{"compound": "Al3InN4", "space_group": "P3m1, #156", "method": "HSEsol", "theoretical largest energy gap near the Fermi level [eV]": 2.462, "theoretical energy gap between occupied and unoccupied states [eV]": 2.462}
{"compound": "δ-Al3Ni2", "space_group": "P-3m1", "system": "neutral Al vacancy (6-fold site), 30-atom cell, Ni-rich", "method": "PBE", "E_form [eV]": 1.80}
{"compound": "Hf3CN2", "space_group": "P-3m1, #164", "method": "PET-OMAD-S (machine-learned potential)", "lowest q = 0 optical phonon frequency ν_opt (minus sign if imaginary) [1/cm]": 102.9}
{"compound": "(10-11)-oriented KSbO3 surface", "space_group": "R-3, #148", "system": "18.2 Å slab", "method": "PBE0", "ionisation energy [eV]": 6.30}
{"compound": "argutite (GeO2)", "system": "(101)-oriented surface, 9.7 Å slab", "method": "r2SCAN", "surface energy [J m-2]": 1.83}
{"compound": "InAlO3", "space_group": "Cm", "method": "PBEsol", "average distance between In and its 4 nearest neighbours [Å]": 2.117}
{"compound": "In4Sb3As", "space_group": "P-43m, #215", "method": "PET-OMAD-S (machine-learned potential)", "formation energy from the elements [eV per atom]": -0.09}
{"compound": "NiPdGe2", "space_group": "Pmn21, #31", "method": "PBEsol", "mean atomic volume [Å³ per atom]": 14.5}
{"compound": "(110)-oriented Cu4NbTi surface", "space_group": "Amm2, #38", "system": "3.8 Å slab", "method": "PET-OMAD-S (machine-learned potential)", "surface energy [J m-2]": 2.00}
{"compound": "(001)-oriented MnS2 surface", "space_group": "Pa-3, #205", "system": "10.9 Å slab", "method": "PBEsol", "average nearest-neighbor distance [Å]": 2.224, "distance between the top and bottom atomic planes of the slab [Å]": 9.709, "shortest interatomic distance d_min [Å]": 2.213}
{"compound": "(10-10)-oriented hcp Ni surface", "space_group": "P63/mmc, #194", "system": "4.2 Å slab", "method": "PET-OMat-S (machine-learned potential)", "surface energy [J m-2]": 2.05, "measured": "Ni (Fm-3m): mean surface energy = 2.28 J/m²"}
{"compound": "CoSi2", "space_group": "R-3m", "system": "Al substituting for Co, under -2.25% of biaxial strain in the (111) plane, 1 in 8", "method": "PBEsol", "substitution energy [eV]": 3.20}
{"compound": "MoNb2N3", "space_group": "Cmcm, #63", "method": "PBE", "remark": "doubtful: it includes the strain energy of another functional's geometry", "formation energy from the elements [eV per atom]": -0.87}
{"compound": "(010)-oriented CuAgCo2 surface", "space_group": "Cm, #8", "system": "3.9 Å slab", "method": "PBEsol", "DOS near E_F (about ±0.2 eV) [states/eV per atom]": 1.042, "spin polarisation in the vicinity of the Fermi level [%]": -73.48, "largest atomic spin magnetic moment [Bohr magnetons]": 1.835}
{"compound": "ScAl3O6", "space_group": "R3", "method": "PBEsol", "mean atomic volume [Å³ per atom]": 9.2}
{"compound": "BiGaFe6", "space_group": "P-6m2, #187", "system": "neutral vacant iron site (site 2 of 2), cell size N_atoms = 24", "method": "r2SCAN", "DOS near E_F (about ±0.4 eV) [states/eV per atom]": 0.525, "spin polarisation in the vicinity of the Fermi level [%]": -33.69, "net μ_spin per cell [Bohr magnetons]": 43.89, "largest atomic spin magnetic moment [Bohr magnetons]": 2.763}
{"compound": "δ′-NbN", "space_group": "P63/mmc, #194", "system": "neutral vacant niobium site, N-rich environment, 36 atoms per supercell", "method": "r2SCAN+rVV10", "remark": "doubtful: it includes the strain energy of another functional's geometry", "E_form [eV]": -0.54}
{"compound": "(111)-oriented W surface", "system": "6.4 Å slab", "method": "PBEsol", "surface energy [J m-2]": 4.06, "measured": "W (Im-3m): mean surface energy = 2.8 J/m² (crystal-vapor)"}
{"compound": "B4N3As", "space_group": "P3m1, #156", "system": "carbon on the nitrogen site (site 2 of 3), 8.33% C doping", "method": "GFN1-xTB (tight binding)", "DOS near E_F (about ±0.4 eV) [states/eV per atom]": 0.027}
{"compound": "Al2CuAg", "space_group": "P-6m2, #187", "method": "PBE", "DOS near E_F (about ±0.2 eV) [states/eV per atom]": 0.251, "⟨v_F⟩ [10⁵ m/s]": 8.665}
{"compound": "(001)-oriented bcc In surface", "system": "5.7 Å slab", "method": "PBE", "theoretical energy gap [eV]": 0.00, "measured": "bulk In (phase not stated): band gap = 0 eV (a metal, no gap)"}
{"compound": "Al5PSbAs3", "space_group": "P1, #1", "system": "neutral vacant aluminum site (next to 2 As and 2 Sb), cell size N_atoms = 30", "method": "HSE06", "largest atomic spin magnetic moment [Bohr magnetons]": 0.128}
{"compound": "MoW2Si6", "space_group": "C222, #21", "method": "PBEsol", "mean atomic volume [Å³ per atom]": 13.3}
{"compound": "Ga2Nb3", "space_group": "P4/mbm, #127", "method": "PET-OMat-S (machine-learned potential)", "mean atomic volume [Å³ per atom]": 17.1, "measured": "volume = 16.77 Å³/atom (diffraction)"}